Crystal & Symmetry & Case & Functional & Remark & Result & lab value \\
\hline
MgPb2S2Se & P3m1 & (11-20) surface, 4.1 Å film & HSE & - & ionization potential 5.66 eV & - \\
hexagonal lithium iodate & - & (10-10) face, 14.0 Å film & GGA-PBEsol & - & mean distance to the nearest neighbour 1.859 Å; distance between the film's outermost nuclei 14.23 Å; shortest distance between two atoms 1.789 Å & - \\
GaIn$_2$TeSe$_2$ & - & neutral indium vacancy defect ($\mathrm{Vac_{In}}$) (site 1 of 4) in a sheet, 36-atom cell & HSE & - & calculated widest gap near the Fermi level 1.530 eV; net spin moment of the cell 1 μB; largest spin moment on one atom 0.320 μB & - \\
Ga$_2$Pd$_3$Ba$_3$SiGe$_6$ & Fmm2 & - & PET-OMAD-S (machine-learned potential) & - & transverse speed of sound in a polycrystal 2.243 km/s; elastic Debye temperature 269.7 K & - \\
GaPdPr & Pnma & - & GGA-PBEsol & - & lattice constant a 6.884 Å; lattice constant b 4.472 Å; lattice constant c 7.711 Å; density 8.870 g/cm³; mean distance to the nearest neighbour 2.716 Å; shortest distance between two atoms 2.629 Å & - \\
MoWTa$_3$ & C2/m & (010) face, 6.8 Å film & r²SCAN & - & density of states within about 0.2 eV of the Fermi level 0.891 states/eV per atom & - \\
PdSe$_6$I$_2$ & P-1 & ultrathin sheet, 1 layer & EV93 & - & calculated band gap 1.37 eV & - \\
Mg3Au2Zn4 & C2/m & (010) surface, 8.5 Å film & r2SCAN+SOC & - & work function 4.14 eV & - \\
Sr$_2$OPo & P4/nmm & - & GGA-PBEsol & without LO-TO splitting & top optical phonon 382 cm⁻¹ & - \\
Al$_2$Cu$_3$Y & Cmmm & neutral antisite yttrium on the copper sublattice ($\mathrm{Y_{Cu}}$) (12-fold site), 36-atom cell, from the pure elements & GGA-PBEsol & - & defect formation energy 2.37 eV & - \\
ScAlO$_3$ (scandium orthoaluminate) & - & (010)-oriented slab, about 8 Å thick (on the ordered crystal's own axes), with Ga for the outermost Sc & GGA-PBEsol & - & calculated band gap 2.86 eV & - \\
Pt$_3$Ru$_5$ & Cmm2 & neutral ruthenium vacancy defect ($\mathrm{Vac_{Ru}}$) (next to 4 Pt and 8 Ru), 32-atom cell & r2SCAN+SOC & - & density of states within about 0.4 eV of the Fermi level 1.141 states/eV per atom & - \\
ZnCu$_5$Sc$_6$ & Cmmm & (010) face, 13.7 Å film & r²SCAN & - & calculated band gap 0.00 eV & - \\
InSc$_2$YN$_4$ & C2/m & - & PBE0 & - & calculated band gap 2.69 eV & - \\
V$_2$PtTe$_6$ & - & arsenic-on-tellurium substitution ($\mathrm{As_{Te}}$) (next to 1 Pt and 2 V) in a sheet, 1 in 18 & r²SCAN & - & lattice constant a 3.695 Å; lattice constant b 20.07 Å; height between the outermost atoms 3.754 Å; mean distance from the doped site to its 3 nearest neighbours 2.479 Å; change in area per atom 0.873 % & - \\
Sc$_8$Se$_6$Te$_5$S & Pm & - & rev-vdW-DF2 & - & hole mass (harmonic mean over directions) 0.328 m_e; energy of mixing from Sc4Se3Te3 and Sc4Se3S3 in the R-3m structure 5.658 meV/atom & - \\
Al$_2$Ga$_2$InP$_5$ & I-4m2 & (100) face, 3.9 Å film & HSE & - & calculated band gap 2.45 eV & - \\
Ga$_2$ZnAu$_2$ & P-3m1 & (0001) face, 15.8 Å film & LDA & - & density of states within about 0.2 eV of the Fermi level 0.323 states/eV per atom & - \\
Al$_2$Pd & Fm-3m & silver-on-palladium substitution ($\mathrm{Ag_{Pd}}$), 1 in 8 & r²SCAN & - & density of states within about 0.4 eV of the Fermi level 0.369 states/eV per atom & - \\
Hf3MnN & Cmcm & - & HSE & - & volume 15.6 Å³ per atom & - \\
GaCu$_2$Mn & P4/mmm & neutral antisite copper on the manganese sublattice ($\mathrm{Cu_{Mn}}$), 32-atom cell & GGA-PBEsol & - & density of states within about 0.4 eV of the Fermi level 0.423 states/eV per atom; spin polarisation near the Fermi level 0.80 %; net spin moment of the cell 2.998 μB; largest spin moment on one atom 2.965 μB & - \\
HfSi2 & P21/m & - & r²SCAN & - & volume 16.2 Å³ per atom & HfSi2 (Cmcm): volume = 16.23 Å³/atom (diffraction) \\
IrNbTa$_2$ & P4$_2$/mmc & silver-on-iridium substitution ($\mathrm{Ag_{Ir}}$), 1 in 8 & HSE & - & density of states within about 0.4 eV of the Fermi level 0.511 states/eV per atom & - \\
Nb$_3$ZrCN$_3$ & P3m1 & - & PET-OMat-S (machine-learned potential) & - & energy of formation -1.10 eV per atom & - \\